Formula  Symmetry  System  Theory  Remark  Work function Φ [eV]  experimental value
palladium diselenide  Pa-3, No. 205  (001) slab, 12.5 Å thick film  DFT (LDA)  -  5.12  PdSe2 (puckered pentagonal layered, Pbca): work function = 4.88 eV (film, 20 layers, Kelvin probe force microscopy)
B2FeMn  -  (100) surface slab, with a thickness of about 7 Å, orientation given in the ordered crystal's own axes  DFT-PBEsol  -  4.84  -
Cu2Si2Th  I4/mmm, No. 139  (100) slab, 4.1 Å thick film  DFT (LDA)  -  4.24  -
Al2BeNi3  -  (010) surface slab, parent-cubic {110} orientation, with a thickness of about 12 Å  DFT-PBE  -  4.63  -
ZrTiSi4  Amm2  (010) surface, 3.6 Å film  DFT-PBE  -  4.48  -
cupric selenide  P4/nmm, No. 129  ultrathin sheet, thickness of 3 layers  DFT (LDA)  -  5.76  -
dichromium carbide  P-3m1, No. 164  (10-10) slab, 12.1 Å thick film  DFT-PBE  doubtful  3.58  -
CGe4Si3  R3m, No. 160  (11-20) slab, 5.6 Å thick film  DFT-r2SCAN  -  4.89  -
AgMo  P2_1/m, No. 11  (010) slab, 6.1 Å thick film  r2SCAN+SOC  -  4.46  -
N2NbTa  Amm2, No. 38  (100) slab, 7.4 Å thick film  DFT-PBE  -  4.23  -
fcc palladium  -  (111) slab, 6.7 Å thick film  RPBE  -  4.84  work function = 5.67 eV ((111) face, from a review of measurements)
Mo3Se3Tl  P6_3/m, No. 176  (0001) slab, 6.7 Å thick film  DFT-PBEsol  -  4.27  -
HfV3  Cmmm, No. 65  (100) slab, 9.2 Å thick film  DFT-PBEsol  -  3.59  -
In  I4/mmm  (001) surface, 6.7 Å film  vdW-DF-cx  doubtful  4.24  In (I4/mmm): work function = 4.12 eV
Mo3Nb2  C2/m, No. 12  (100) slab, 19.4 Å thick film  DFT-r2SCAN  -  4.00  -
CaGa3Si  I4mm, No. 107  (100) slab, 9.0 Å thick film  PBE+D3  -  3.90  -
CoFe  -  (110) surface slab, thickness ≈ 10 Å  DFT-PBE  -  4.84  -
AgAl3  -  (11-20) surface slab, around 10 angstroms thick, outermost silver swapped out for zinc  DFT-PBEsol  -  4.14  -
δ-tungsten mononitride  -  (11-20) slab, 4.3 Å thick film  DFT-PBE  -  4.41  WN (phase not stated): work function = 5 eV
Ge2Si4W3  C2/m, No. 12  (010) slab, 9.1 Å thick film  DFT (LDA)  -  4.63  -
Al4CuPt  P4/mmm, No. 123  (101) slab, 13.4 Å thick film  DFT (LDA)  -  4.45  -
FeOCl-type titanium nitride iodide  -  ultrathin sheet, thickness of 2 layers  PBE+D3(BJ)  -  5.32  -
Pt2Mo-type MoNi2  Immm, No. 71  (110) slab, 8.4 Å thick film  DFT-PBEsol  -  5.00  -
AlGaRu2  P4/mmm, No. 123  (110) slab, 8.4 Å thick film  WC  -  4.74  -